Computed values

Compound	Space group	Case	Theory	Remark	Result	experiment
C10H10Cl2HgN6O2	P-1	at 1.5 GPa	HSE06+D3(BJ)	-	computed min. direct gap 3.442 eV	-
PbGe3	P-4m2	-1% biaxial strain in the (110) plane	r2SCAN	-	density of states N(E) averaged over approximately EF ± 0.2 eV 0.074 states/eV per atom; total energy per atom referenced to zero strain 1.754 meV per atom; mean biaxial stress (tension positive) -0.939 GPa	-
C10H10Cl2CdN6O2	P-1	-	rVV10	without LO-TO splitting	highest optical phonon frequency at Γ 3432 cm^-1	-
VAu3	Pm-3m	on the lattice of VRh3	vdW-DF-C09	-	incompressibility 471 GPa	-
Rb2AgRhCl6	Fm-3m	-	OFR2	-	me* 0.44 m₀	-
CsMgIrCl6	P312	-	PBEsol	-	cell length a 6.257 Å; lattice parameter c 7.802 Å; crystal density 3.529 g/cc; avg. NN distance rNN 2.477 Å	-
CaBAsO5	P3121	-	mTASK	doubtful	reciprocal of the direction-averaged inverse hole effective mass 1.367 m₀	-
FeMo	Pm-3m	-	PBEsol	-	crystal density 9.639 g/cc; avg. NN distance rNN 2.571 Å; cell length a 2.968 Å; mean distance d_avg of the 8 nearest atoms from the Fe site 2.571 Å	FeMo (P42/mnm): density = 9 g/cm³
Ti2InN	P63/mmc	-	r2SCAN	-	density of states N(E) averaged over approximately EF ± 0.2 eV 0.532 states/eV per atom	-
Sc3SbSe2Te4	Pm	-	BEEF-vdW	-	threshold energy for strong absorption (10 per micrometer) 1.592 eV; reflectance R at λ = 589 nm 45.81 %; n at 589 nm 4.194; n at 193 nm 1.534; optical constant k at λ = 193 nm 1.388	-
Co2PdPt4	I4mm	on the lattice of Co2PdNi4	r2SCAN	-	net spin moment 0.7 μB/atom	-
Rh6PdCu	C2	-	PET-OMAD-S (machine-learned potential)	-	heat of formation 0.1 eV/atom	-
Fe3PtNi4	C2/m	-	LDA+SOC	-	computed bandgap energy 0.0 eV	-
BiGa2AlN4	Ama2	-	r²SCAN-L	doubtful: it includes the strain energy of another functional's geometry	relative energy E_rel (reference: I-4 ordering) 2.601 meV per atom	-
Al2STe2	Imm2	-	r2SCAN	-	vt (polycrystal) 2.153 km/s; Debye temperature derived from elastic moduli 229.2 K	-
C12H30I4N2	C2/m	at 1.5 GPa	PBEsol	-	volume 10 Å^3/atom	C12H30I4N2 (C2/m) at ambient pressure: volume = 11.72 Å³/atom (295 K, diffraction)